- W₂Se₃Te (P3m1), neutral W_Se (site 3 of 3), 24-atom simulation cell: rev-vdW-DF2 average outward breathing displacement of the defect's nearest neighbours -0.174 Å, maximum atomic displacement in the host lattice 0.175 Å
- AuCuAl₄ (Cmme), (110)-oriented surface, slab thickness = 4.4 Å: PET-OMat-S (machine-learned potential) specific surface energy 0.87 J m-2
- Sc₂InAlO₆ (R3), neutral Al_In, 40-atom simulation cell: PBE average outward breathing displacement of the defect's nearest neighbours -0.186 Å, maximum atomic displacement in the host lattice 0.269 Å
- Zr3ScInGa (P3m1): PBE volumetric mass density 6.506 g/cm^3, mean distance to the closest neighbouring atom 2.894 Å, cell parameter a 4.968 Å, lattice parameter c 6.009 Å, mean interatomic distance between scandium and its 11 nearest neighbouring atoms 3.191 Å, mean interatomic distance between zirconium and its 11 nearest neighbouring atoms 3.122 Å
- Ga₆P₂AsSb₃ (P3m1), neutral Ga_P (site 1 of 2), 36-atom supercell, referenced to the pure elements: PBEsol formation enthalpy 1.67 eV
- Pd₂Zn (Pnma), neutral v_Pd (site 1 of 2), Pd-rich environment, 24 atoms per supercell: PBE formation enthalpy 1.28 eV
- InCu₃O₂ (R3̄m): SevenNet-0 (machine-learned potential) (remark: doubtful: it relaxed to a cell whose proportions differ from the given one's by over 8%) K_0 76 GPa
- In₂AsSb (P3m1), (112̄0)-oriented surface, slab thickness = 8.9 Å: HSE06 calculated electronic band gap 1.52 eV [experiment: InAs0.50Sb0.50 (alloy, zinc blende, F-43m): band gap 0.11 eV (film, 5 K, magneto-infrared transmission)]
- WMoSe₄ (C2/m), neutral Mo_W, 24-atom simulation cell: r2SCAN+rVV10 average outward breathing displacement of the defect's nearest neighbours 0.000 Å, maximum atomic displacement in the host lattice 0.007 Å
- TaZrN (P4/nmm), (100) surface, 6.2 Å film: PBEsol electronic DOS in a window of about ±0.2 eV centered on the Fermi energy 1.042 states/eV per atom
- zinc-blende SiC, P_C, 1-in-16 replacement: PET-OMat-S (machine-learned potential) substitutional energy 1.37 eV
- GeSb₂Se₂Te₂, neutral v_Se (next to 3 Sb) in a sheet, 28-atom simulation cell: rVV10 (remark: doubtful) electron affinity 5.64 eV
- keatite (SiO₂) (P4₃2₁2), (001)-oriented surface, slab thickness = 4.6 Å: PW91 electron affinity 4.45 eV [experiment: SiO2 (phase not stated): electron affinity 0.9 eV]
- In₃GaN₄ (Cm), (010)-oriented surface, slab thickness = 8.6 Å: HSEsol calculated E_g (direct) 1.484 eV
- WMn₂Sn (Fm3̄m), Ti_W, doped with 12.5% titanium: PBE (remark: doubtful) electronic DOS in a window of about ±0.4 eV centered on the Fermi energy 0.563 states/eV per atom
- MgS, (001) film, ~10 Å thick, outermost Mg replaced by Cd: HSE06@PBE calculated E_g (direct) 2.947 eV
- Mg₃Au, (0001) film, ~8 Å thick, outermost Mg replaced by Hg: PBEsol electron work function 4.29 eV
- Ti₃MoSi₃Ge (Pmm2), Ga_Si (site 3 of 3), with 16.7% gallium and -2.4% equibiaxial strain parallel to (001) in the ordered crystal's frame: PBE electronic DOS in a window of about ±0.4 eV centered on the Fermi energy 0.643 states/eV per atom
- ZrNbP (Pnma): PBEsol electronic DOS in a window of about ±0.4 eV centered on the Fermi energy 0.431 states/eV per atom
- RuCuAl₄ (P4/nmm), (100)-oriented surface, slab thickness = 4.1 Å: PBE specific surface energy 1.31 J m-2
- MoW3S8 (R3m): r2SCAN+D3(BJ) electron band mass 0.64 m_0
- 1T-SnSSe, sheet, number of layers: 3: r2SCAN+D3(BJ) (remark: doubtful) electron affinity 5.07 eV
- LaSi (Cmcm), (100)-oriented surface, slab thickness = 6.9 Å: SevenNet-l3i5 (machine-learned potential) specific surface energy 1.05 J m-2
- SnPtTe₄ (P2/m), Bi_Sn, 1-in-4 replacement: LDA electronic DOS in a window of about ±0.4 eV centered on the Fermi energy 0.423 states/eV per atom